First-principles data

ordered Rb0.5K0.5Cl (P4/mmm, No. 123), +0.5% uniaxial strain along [100] by r2SCAN meta-GGA -> softest optical mode frequency at q = 0 (negative if unstable) 46.61 1/cm, average electronic part of the relative permittivity 2.240, static refractive index n(0) averaged over directions 1.497
Sn2AlCuO6 (R3, No. 146) by MACE-MPA-0 (machine-learned potential) -> softest optical mode frequency at q = 0 (negative if unstable) 63.68 1/cm
HfVN2 (P4/mmm) by MACE-MPA-0 (machine-learned potential) (remark: without LO-TO splitting) -> highest-frequency Γ mode without LO–TO splitting 465 1/cm
FeMnY2O6 (P-6m2, No. 187) by GGA-PBEsol (remark: not the ground state) -> cell length a 3.560 Å, cell parameter along the c axis 11.16 Å, D_calc 5.215 g/cm3, mean NN distance 1.971 Å
B1 niobium monocarbide, +0.8% biaxial strain in the (001) plane by MEAM (force field) -> cell volume per atom 12 Å^3/atom; vs experiment: unstrained NbC (Fm-3m): volume = 11.16 Å³/atom (diffraction)
Ag3Cu3Sn2 (Pmm2) by PET-OMAD-S (machine-learned potential) -> softest optical mode frequency at q = 0 (negative if unstable) 30.32 1/cm
ordered Sn0.5Ge0.5Se (Pmc21, No. 26) by rev-vdW-DF2 -> directional harmonic mean hole mass ⟨1/mh*⟩⁻¹ 0.391 m₀
Ni3PtGeSi3 (Pm, No. 6) by GGA-PBEsol -> cell length a 5.265 Å, b-axis lattice constant 3.421 Å, cell parameter along the c axis 5.740 Å, D_calc 8.481 g/cm3, mean NN distance 2.319 Å, interaxial angle β in the conventional cell 90.17 degrees
In3ClBr2 (P-6m2) by PET-OMat-S (machine-learned potential) (remark: without LO-TO splitting) -> highest-frequency Γ mode without LO–TO splitting 130 1/cm
Sc2InN3 (P-3m1) by GW (G0W0@PBE) -> calculated direct gap Eg,dir 3.218 eV
Zn7S4Se3 (R3m) by optB88-vdW -> elastic constant C13 40.91 GPa, elastic constant C33 121.8 GPa, elastic constant C44 25.86 GPa, ν_VRH 0.314, polycrystalline longitudinal sound velocity 4.806 km s⁻¹, transverse elastic wave velocity in the polycrystal 2.504 km s⁻¹
HfSnGe2O8 (Cmm2), +2.25% biaxial strain in the (001) plane by HSE06@PBE -> calculated energy gap 3.4 eV
CoMnLi2As2 (P-4m2, No. 115), +1.6% uniaxial strain along [100], other dimensions held by MACE-MPA-0 (machine-learned potential) -> strain energy 1.322 meV per atom, uniaxial stress (+ tensile, − compressive) 1.752 GPa
BaSrZrTiO6 (Pmm2), -1.6% uniaxial strain along [001] by vdW-DF-cx -> calculated energy gap 2.3 eV
PtSSe, 2D sheet by MS2 -> DOS within ~0.2 eV of EF 0.750 states/eV per atom
Be4TeO7 (F-43m, No. 216), at 3 GPa by GGA-PBEsol -> calculated energy gap 1.5 eV